Q: What does r2SCAN give for Ga5Sb2As3 (space group I-4m2) (remark: without LO-TO splitting)?
A: The highest Γ-point phonon frequency is 261 cm^-1.

Task: estimate the HSE06 result for La2AgIn3 (space group P3m1) (at 1.5 GPa) (remark: without LO-TO splitting).
Answer: highest Γ-point phonon frequency 163 cm^-1

Q: What does r2SCAN give for chalcopyrite AIS (uniaxial strain ∥ [100]: -1%) (remark: without LO-TO splitting)?
A: The highest Γ-point phonon frequency is 324 cm^-1.

Q: What does HSE06 give for HfO2 (space group P42/nmc) (+1.8% shear strain between [001] and [110]) (remark: without LO-TO splitting)?
A: The highest Γ-point phonon frequency is 676 cm^-1.
When unstrained HfO2 (P21/c) is measured, the highest zone-centre phonon is 773 cm⁻¹ (Raman scattering).

Q: What does MACE-MPA-0 (machine-learned potential) give for tetragonal In3PTe2 (space group I4/mmm) (remark: doubtful: it relaxed to a cell whose proportions differ from the given one's by over 8%; without LO-TO splitting)?
A: The highest Γ-point phonon frequency is 265 cm^-1.

Task: estimate the r2SCAN+D3(BJ) result for CF5NS2 (space group P-1) (at 3 GPa) (remark: without LO-TO splitting).
Answer: highest Γ-point phonon frequency 1985 cm^-1

Q: What does HSE06 give for tetragonal GdIr2Ga2 (space group I4/mmm) (uniaxially strained by +2% along [001], zero transverse strain) (remark: without LO-TO splitting)?
A: The highest Γ-point phonon frequency is 255 cm^-1.

Task: estimate the HSE06 result for Y2AsO2 (space group I4/mmm) (remark: without LO-TO splitting).
Answer: highest Γ-point phonon frequency 572 cm^-1

Task: estimate the PBEsol result for hexagonal BaIn5 (space group P6/mmm) (remark: without LO-TO splitting).
Answer: highest Γ-point phonon frequency 131 cm^-1

Task: estimate the PET-OMat-S (machine-learned potential) result for tetragonal HfCuGa5 (space group P4/mmm) (remark: without LO-TO splitting).
Answer: highest Γ-point phonon frequency 218 cm^-1

Task: estimate the r2SCAN result for AgCd2GaTe4 (space group I-42m) (remark: without LO-TO splitting).
Answer: highest Γ-point phonon frequency 194 cm^-1

Task: estimate the r2SCAN result for Au3Cu (space group Pm-3m) (+2.4% shear strain between [110] and [001]) (remark: without LO-TO splitting).
Answer: highest Γ-point phonon frequency 161 cm^-1

Task: estimate the PBEsol result for tetragonal ordered Sc0.25In0.25Al0.5N (space group P-4m2) (remark: without LO-TO splitting).
Answer: highest Γ-point phonon frequency 736 cm^-1

Task: estimate the r2SCAN+rVV10 result for hexagonal boron nitride (uniaxially strained by +1.5% along [1-100], zero transverse strain) (remark: without LO-TO splitting).
Answer: highest Γ-point phonon frequency 1339 cm^-1
Experimentally, unstrained BN (hexagonal, AA' stacking, P63/mmc) has a highest zone-centre phonon of 1367 cm⁻¹ (infrared spectroscopy).

Q: What does PET-MAD-S 1.6 (machine-learned potential) give for monoclinic Zr2V2CN3 (space group Pm) (remark: without LO-TO splitting)?
A: The highest Γ-point phonon frequency is 665 cm^-1.

Task: estimate the PBEsol result for rhombohedral Nb2AlC (space group R-3m) (+1.5% (0001) biaxial strain) (remark: without LO-TO splitting).
Answer: highest Γ-point phonon frequency 649 cm^-1

Task: estimate the PBEsol result for tetragonal ordered ZnSn0.5Si0.5N2 (space group I-4) (+1% (001) biaxial strain) (remark: without LO-TO splitting).
Answer: highest Γ-point phonon frequency 770 cm^-1

Q: What does PBEsol give for orthorhombic ordered Si0.5Ge0.5O2 (space group P21212) (remark: without LO-TO splitting)?
A: The highest Γ-point phonon frequency is 839 cm^-1.

Task: estimate the PET-OMat-S (machine-learned potential) result for tetragonal La2CuGeAl6 (space group P4mm) (remark: without LO-TO splitting).
Answer: highest Γ-point phonon frequency 336 cm^-1

Task: estimate the PBEsol result for tetragonal ZrRu4Si3 (space group P4/mmm) (remark: without LO-TO splitting).
Answer: highest Γ-point phonon frequency 422 cm^-1

Q: What does LDA+U give for TiSn2O6 (space group P-31m) (remark: without LO-TO splitting)?
A: The highest Γ-point phonon frequency is 709 cm^-1.

Q: What does r2SCAN give for rhombohedral Mg2Pb3S5 (space group R-3m) (uniaxially strained by +2% along [1-100], zero transverse strain) (remark: without LO-TO splitting)?
A: The highest Γ-point phonon frequency is 318 cm^-1.

Q: What does r2SCAN give for rutile stannic oxide (space group P42/mnm) (remark: without LO-TO splitting)?
A: The highest Γ-point phonon frequency is 764 cm^-1.
In experiments on SnO2 (P42/mnm), the highest zone-centre phonon is 776 cm⁻¹ (rutile, single crystal, B2g, Raman).

Task: estimate the EAM (force field) result for tetragonal Ti2CuPd5 (space group I4/mmm) (-2.4% (001) biaxial strain) (remark: without LO-TO splitting).
Answer: highest Γ-point phonon frequency 281 cm^-1

Q: What does MACE-MPA-0 (machine-learned potential) give for monoclinic LiAg2In3O6 (space group C2/m) (remark: without LO-TO splitting)?
A: The highest Γ-point phonon frequency is 560 cm^-1.

Task: estimate the PBEsol result for NaAgYInI6 (space group R3) (+2% biaxial strain in the (0001) plane, other dimensions held) (remark: without LO-TO splitting).
Answer: highest Γ-point phonon frequency 152 cm^-1

Q: What does r2SCAN give for trigonal MgZn5O6 (space group P3m1) (remark: without LO-TO splitting)?
A: The highest Γ-point phonon frequency is 620 cm^-1.

Task: estimate the LDA result for rhombohedral CsKS (space group R-3m) (remark: without LO-TO splitting).
Answer: highest Γ-point phonon frequency 193 cm^-1

Task: estimate the PET-MAD-S 1.6 (machine-learned potential) result for trigonal dizirconium carbide (Zr2C) (space group P-3m1) (remark: without LO-TO splitting).
Answer: highest Γ-point phonon frequency 503 cm^-1

Q: What does HSE06 give for triclinic ordered LiIn0.5Al0.5Se0.5S1.5 (space group P1) (-1.6% (001) biaxial strain) (remark: without LO-TO splitting)?
A: The highest Γ-point phonon frequency is 432 cm^-1.

Task: estimate the PBEsol result for monoclinic Na2MgZrS4 (space group P2/m) (remark: without LO-TO splitting).
Answer: highest Γ-point phonon frequency 328 cm^-1

Task: estimate the PET-MAD-S 1.6 (machine-learned potential) result for tetragonal LiCu2BiS4 (space group I-42m) (+0.75% (001) biaxial strain) (remark: without LO-TO splitting).
Answer: highest Γ-point phonon frequency 378 cm^-1